Computed values

KSbTe2 [R-3m]
functional: DFT-HSE06
calculated band gap: 1.2 eV

U4PdGa12 [Im-3m]
functional: DFT-r2SCAN
calculated band gap: 0.0 eV

CdSc2O4 [Fd-3m]
functional: r2SCANh
calculated band gap: 4.3 eV

thallium hexafluoroaluminate [R-3]
functional: DFT-r2SCAN
calculated band gap: 4.3 eV

Hf2CN [P4/mmm]
functional: DFT-r2SCAN
calculated band gap: 0.0 eV

MoRu6Al5 [Immm]
functional: DFT-r2SCAN
calculated band gap: 0.0 eV

CsW(O2)F5 [C2]
functional: r2SCAN+rVV10
calculated band gap: 3.0 eV

MgCd2As2 [P42/nmc]
functional: DFT-HSE06
calculated band gap: 0.6 eV

PtO2 [Cmce]
functional: DFT-HSE06
calculated band gap: 3.0 eV
experimental value: PtO2 (P-3m1): band gap 1.3 eV (film, optical)

ordered Mg0.5Zn0.5Cl2 [I41cd]
functional: DFT-r2SCAN
calculated band gap: 5.2 eV

Ca2PbS3 [P-3m1]
functional: DD-RSH-CAM with spin-orbit coupling
calculated band gap: 1.9 eV

AgGe2SbTe4 [R3m]
functional: DFT-HSE06
calculated band gap: 0.4 eV

PtSe [P42/mmc]
functional: DFT-HSE06
calculated band gap: 0.9 eV

CuIn2PS2 [I-4m2]
functional: DFT-r2SCAN
calculated band gap: 0.2 eV

PtTiO4 [I41md]
functional: DFT-HSE06
calculated band gap: 2.3 eV

NaCd2InS4 [I-42m]
functional: DFT-r2SCAN
calculated band gap: 2.0 eV

MgNb2N3 [P63/mmc]
functional: DFT-r2SCAN
calculated band gap: 0.0 eV

Zn4Ga3B3O13 [P-43n]
functional: DFT-HSE06
calculated band gap: 4.5 eV

MgIn2SiP4 [I-4]
functional: G0W0 with spin-orbit coupling
calculated band gap: 2.2 eV

MgHf2RhPt2Sb3 [P3m1]
functional: DFT-r2SCAN
remark: without spin-orbit coupling
calculated band gap: 0.1 eV

PbGeSe2 [R3m]
functional: r2SCAN+rVV10
calculated band gap: 0.5 eV

nickel diphosphide [Pnnm]
functional: DFT-PBEsol
calculated band gap: 0.0 eV
experimental value: NiP2 (C2/c): optical gap 0.73 eV (298 K)

CdZn2Se2Br2 [P-4m2]
functional: DFT-HSE06
calculated band gap: 2.7 eV

TiSn3Ge4O16 [P2]
functional: DFT-HSE06
calculated band gap: 4.1 eV

SmErO3 [Pnma]
functional: DFT-HSE06
remark: 4f levels left out
calculated band gap: 6.3 eV

Mg2ZrN2 [P-3m1]
functional: r2SCAN+rVV10
calculated band gap: 0.0 eV

Sb2Te2S [R3m]
functional: DFT-HSE06
calculated band gap: 0.9 eV

Bi3SbAs2 [Cm]
functional: DFT-r2SCAN
calculated band gap: 0.0 eV

Ag2CuAsS4 [I-4]
functional: DFT-HSE06
calculated band gap: 1.6 eV

ferroelectric orthorhombic zirconium oxide
functional: HSE06 with spin-orbit coupling
calculated band gap: 5.5 eV
experimental value: ZrO2 (phase not stated): band gap 5.83 eV

nitrosyl hexafluoroarsenate [Pa-3]
functional: DFT-HSE06
calculated band gap: 5.0 eV

alpha-potassium aluminium hydride
functional: DFT-HSE06
calculated band gap: 6.2 eV